Compound, Symmetry, Case, Method, Volume per atom [Å³ per atom], observed
ScBi2FeO6, "R3, No. 146", "ε_[0001] = +2.4%, uniaxial", MACE-MPA-0 (machine-learned potential), 14, -
Hf3Zr2TiN6, "Cm, No. 8", -, PBE, 12, -
Sn3SSe2, "P-3m1, No. 164", at a pressure of 3 GPa, PBE, 25, -
WZ InP, -, "ε_[1-100] = -1.6%, uniaxial", PBEsol, 25, unstrained InP (F-43m): volume 25.03 Å³/atom (diffraction)
Ru5Ir, R32, -2% uniaxial strain along [11-20], PBEsol, 13, -
In3GaN4, "P63mc, No. 186", under biaxial strain of +1% in the (10-10) plane, MACE-MPA-0 (machine-learned potential), 15, -
SnSi2O6, C2, -1.6% biaxial strain in the (001) plane, rigid-ion Morse (force field), 14, -
BaInP, "I41md, No. 109", at a pressure of 3 GPa, PET-OMAD-S (machine-learned potential), 27, -
TaRuCoPt, "P4mm, No. 99", -, PBE, 15, -
In3Al2As5, "I-4m2, No. 119", -, AM05, 26, -
TaWMo2S8, "Imm2, No. 44", -, r2SCAN+D3(BJ), 18, -
Ga2AsSb, "P3m1, No. 156", -, r²SCAN, 26, -
SnGeS2, "P4/mmm, No. 123", -, PBEsol, 21, -
B1 HfN, -, -, vdW-DF-cx, 12, volume 11.53 Å³/atom (diffraction)
InGaS2, "P-3m1, No. 164", under biaxial strain of -1.5% in the (0001) plane, PBE+D3(BJ), 23, -
SnBrI, P3m1, -, optB88-vdW, 39, -
Lu2AsPO8, "I-4m2, No. 119", under biaxial strain of -0.8% in the (100) plane, PBEsol, 12, -
SiGe, "I-4m2, No. 119", -, PBE, 17, -
α-Ta5Si3, -, under biaxial strain of -1% in the (110) plane, r²SCAN, 16, unstrained Ta5Si3 (I4/mcm): volume 15.44 Å³/atom (diffraction)
Ta2Nb4C3, "C2/m, No. 12", "C2/m configuration, 44% heteroatomic pairs", SevenNet-0 (machine-learned potential), 14, -
SrCaTi2O6, "I-42m, No. 121", -, SevenNet-0 (machine-learned potential), 12, -
Li2FeCuO4, I-4m2, -0.5% uniaxial strain along [001], PBEsol, 8, -
MoSTe, F-43m, -, PET-OMat-S (machine-learned potential), 23, -
Cs2RbF3, I4/mmm, +2.4% biaxial strain in the (110) plane, MACE-MPA-0 (machine-learned potential), 28, -